We ran PBE+D3(BJ) on Hg2PBr (space group R-3m) and found that its E_form is -0.05 eV per atom.
We ran PBEsol on HgF2 (space group P4_2/mnm) (remark: doubtful) and found that its V/N is 17.1 Å3/atom. When HgF2 (Fm-3m) is measured, the volume is 14.17 Å³/atom (diffraction).
We ran r²SCAN on Sr2MnTeO6 (space group I4/m) (remark: not the ground state) and found that its total magnetic moment per atom is 0.50 μB/atom.
When Ta2O5 (space group Pmm2) (at 20 GPa) is calculated with HSE06@PBE, the calculated minimum direct band gap is 4.537 eV. Experiment gives Ta2O5 (Amm2) at ambient pressure a band gap of 4.0 eV (powder, diffuse reflectance).
We ran PBE+D3(BJ) on Ta2Re2S5Te3 (space group Cm) and found that its theoretical density is 8.726 g cm⁻³, its average nearest-neighbor distance ⟨dNN⟩ is 2.486 Å, its length of lattice vector a is 26.39 Å, its cell parameter along the b axis is 3.303 Å, its cell parameter along the c axis is 5.692 Å and its angle β between the conventional lattice vectors a and c is 101.4 deg.
When BaSrHf2O6 (space group Fm-3m) is calculated with r²SCAN, the theoretical density is 7.958 g cm⁻³ and the average nearest-neighbor distance ⟨dNN⟩ is 2.239 Å.
We ran PBEsol on BaSrZr2O6 (space group Amm2) (ε_[001] = +0.5%, uniaxial) and found that its strain energy is 0.175 meV/atom and its σ (uniaxial, tension positive) is 0.973 GPa.
We ran PET-MAD-S 1.6 (machine-learned potential) on Ag2Pb (space group Fm-3m) and found that its lowest q = 0 optical phonon frequency ν_opt (minus sign if imaginary) is 72.50 cm-1.